Calculated properties

Compound	Symmetry	System	Theory	Remark	Result	experiment
Y₄PtNi₃	I4/mmm, No. 139	-	r2SCAN	-	formation energy -0.58 eV/atom	-
C₈H₈Br₄	P2₁/c, No. 14	-	r²SCAN+SOC	-	hole mass (harmonic mean over directions) 1.498 m_e	-
HfZrSnO₆	I4mm, No. 107	-	PBEsol	-	computed smallest direct gap 1.832 eV	-
ScSeCl	Pmmn, No. 59	-	HSE06+D3	-	computed smallest direct gap 2.442 eV; shear modulus (Hill average) 16.47 GPa; Young's modulus (Hill average) 40.80 GPa; Poisson's ratio (Hill average) 0.238	-
Al₅P₃As₂	C2, No. 5	-	HSE06	-	computed smallest direct gap 2.598 eV; hole mass (harmonic mean over directions) 0.313 m_e	-
AgCo₂SbTe₄	I4̄2m, No. 121	-	LDA	-	density of states within about 0.2 eV of the Fermi level 0.846 states/eV per atom	-
Rh₂Co₃	I4/mmm, No. 139	at 2 gigapascals	PBEsol	doubtful	net magnetic moment 1.00 μB/atom	-
WCrO6	-	sheet	r2SCAN	doubtful	electron affinity 8.38 eV	-
C₁₈H₁₀Cl₂N₂O₄	P2₁/c, No. 14	-	rVV10	doubtful: the cell isn't fully relaxed	lowest optical phonon at the zone centre (negative if imaginary) 27.79 cm⁻¹	-
Ti₈CoPd₃	P4/mmm, No. 123	-	MACE-MPA-0 (machine-learned potential)	-	lowest optical phonon at the zone centre (negative if imaginary) 49.06 cm⁻¹	-
Sb₄Se₂S₃	C2/c, No. 15	-	HSE06+D3(BJ)	-	onset of strong absorption (10 per μm) 1.849 eV; reflectance at 589 nm 34.77 %; refractive index at 589 nm 3.768; refractive index at 193 nm 1.655; extinction coefficient at 193 nm 2.000	-
WCo₄Rh₄	Cm, No. 8	(100) in-plane biaxial strain of +2%, no out-of-plane cell relaxation	r2SCAN	-	net magnetic moment 0.96 μB/atom	-
NiAs-type IrSn	P63/mmc	-	PBEsol	-	volume 19.2 Å³/atom	volume = 19.05 Å³/atom (diffraction)
B2 RhFe	-	constrained to the RhGa lattice	PBEsol	-	bulk modulus 193 GPa	-
FeB (iron monoboride)	Pnma, No. 62	UUDD spin arrangement	MS1	-	net magnetic moment 0.00 μB/atom	FeB (FeB type, Pnma): saturation moment per atom = 0.56 μB (bulk magnetic measurements)
SrMnZnP	P4/nmm, No. 129	-	HSE06	doubtful	volume 23.9 Å³/atom	-
CsNiF₃ (cesium nickel trifluoride)	Pm3̄m, No. 221	-	PBEsol+DMFT	not the ground state	largest lasting moment of a d shell in the paramagnet 1.944 μB; largest instantaneous moment of a d shell 1.958 μB	-
TaNb₂MoC₄	Cm, No. 8	applied [100]–[010] shear of +3.6%	HSE06	-	computed band gap 0.00 eV	-
HfV₂CrC₄	R3m, No. 160	-	PBEsol+DMFT	-	largest lasting moment of a d shell in the paramagnet 0.707 μB; largest instantaneous moment of a d shell 2.008 μB; mass enhancement of the quasiparticles 1.417	-
B7N3P3As	Imm2	+2.4% uniaxial strain along [001]	r2SCAN	-	lattice constant a 2.962 Å; lattice constant b 2.969 Å; lattice constant c 30.07 Å; density 3.586 g/cm³; mean distance to the nearest neighbour 1.800 Å; shortest distance from B to its first shell of neighbours 1.705 Å	-
Sr₂Zr₃O₈	C2/m, No. 12	at 8 gigapascals	LDA	-	hole mass (harmonic mean over directions) 1.931 m_e	-
Pd3Au2Ga2	C2/m	-1% uniaxial strain along [001]	HSE06	-	computed band gap 0.00 eV	-
Zn₂Hg₃SeTe₄	Immm, No. 71	-	r2SCAN	-	density of states within about 0.2 eV of the Fermi level 0.427 states/eV per atom	-
Fe2Si	P-3m1	+1.6% uniaxial strain along [0001], other dimensions held	OFR2	-	density of states within about 0.2 eV of the Fermi level 0.487 states/eV per atom; spin polarisation near the Fermi level 70.68 %; largest spin moment on one atom 2.592 μB	-